Calculated properties

alpha-BiB3O6 was studied in revPBE (remark: it relaxed far from the starting structure), where its a-axis lattice constant equals 6.851 angstrom, its unit cell dimension b equals 5.765 angstrom, its c-axis lattice parameter equals 6.800 angstrom and its beta equals 103.99 deg. In the lab, it shows a = 7.12, b = 4.995, c = 6.508 Å (four-circle X-ray diffraction, on the paper's own axes).
Within vdW-DF-cx, InAlP2 (I-42d) is found to have an a-axis lattice constant of 5.683 angstrom and a c-axis lattice parameter of 11.322 angstrom.
Within RPBE, MoPt (Pmma) is found to have an a-axis lattice constant of 4.521 angstrom, a unit cell dimension b of 2.762 angstrom and a c-axis lattice parameter of 4.994 angstrom. Experiment gives it a = 4.475, b = 2.729, c = 4.914 Å (on the paper's own axes).
Within rev-vdW-DF2, BaZnOS (Cmcm) is found to have an a-axis lattice constant of 3.940 angstrom, a unit cell dimension b of 12.891 angstrom and a c-axis lattice parameter of 6.097 angstrom. In experiments on it, a = 3.962, b = 12.854, c = 6.117 Å (240 K, diffraction, on the paper's own axes).
β-YF3 was studied in r2SCANh, where its a-axis lattice constant equals 6.367 angstrom, its unit cell dimension b equals 6.851 angstrom and its c-axis lattice parameter equals 4.368 angstrom. Measurements on YF3 (Pnma) find a = 6.353, b = 6.85, c = 4.393 Å (diffraction, on the paper's own axes).
EuF3 (Pnma) was studied in vdW-DF3-opt2, where its a-axis lattice constant equals 6.647 angstrom, its unit cell dimension b equals 7.035 angstrom and its c-axis lattice parameter equals 4.373 angstrom. Experimentally, it has a = 6.616, b = 7.013, c = 4.392 Å (diffraction, on the paper's own axes).
CsIO3 (R3m) was studied in DFT (r2SCAN), where its a-axis lattice constant equals 6.629 angstrom and its c-axis lattice parameter equals 8.114 angstrom. As measured, it has a = 6.605, c = 8.087 Å (296 K, diffraction).
KB6 (Pm-3m) was studied in vdW-DF2, where its a-axis lattice constant equals 4.234 angstrom. Measurements on it find a = 4.232 Å (CaB6 type, 300 K, X-ray diffraction).